First-principles data

Within r²SCAN+rVV10, Ag3Cd2Fe3S8 [Cc] is found to have an atomic volume of 22 Å³/atom.
Br₂Cl₄Fe₃ [P31m] was studied in r²SCAN+rVV10, where its atomic volume equals 22 Å³/atom.
Cl₄CsI [I4/mcm] was studied in DFT (PBE), where its atomic volume equals 41 Å³/atom.
GeMgO₆Y₂ [Pmc2₁] was studied in r2SCAN meta-GGA, where its atomic volume equals 13 Å³/atom.
Within HSEsol, KCuZrS₃ (potassium copper zirconium sulfide) [Cmcm] is found to have an atomic volume of 21 Å³/atom.
Within r²SCAN+rVV10, KNbSe₂ (potassium niobium selenide) [P6₃/mmc] is found to have an atomic volume of 23 Å³/atom. When it is measured, the volume is 22.34 Å³/atom (diffraction).
Within r²SCAN0, Cs₂BaCaCl₆ (cesium barium calcium chloride) [Fm3̄m] is found to have an atomic volume of 37 Å³/atom.
BrCl₄Cr₂Rb [P4/mmm] was studied in DFT (PBE), where its atomic volume equals 37 Å³/atom.
AsMn₂TeTl [P4/nmm] was studied in r²SCAN+rVV10, where its atomic volume equals 25 Å³/atom.
CsLiHgCl4 [I222] was studied in HSEsol, where its atomic volume equals 32 Å³/atom.
TiFeCoSn [P4/nmm] was studied in r2SCAN meta-GGA, where its atomic volume equals 14 Å³/atom.
LaPdSb [P63mc] was studied in r2SCAN meta-GGA, where its atomic volume equals 26 Å³/atom.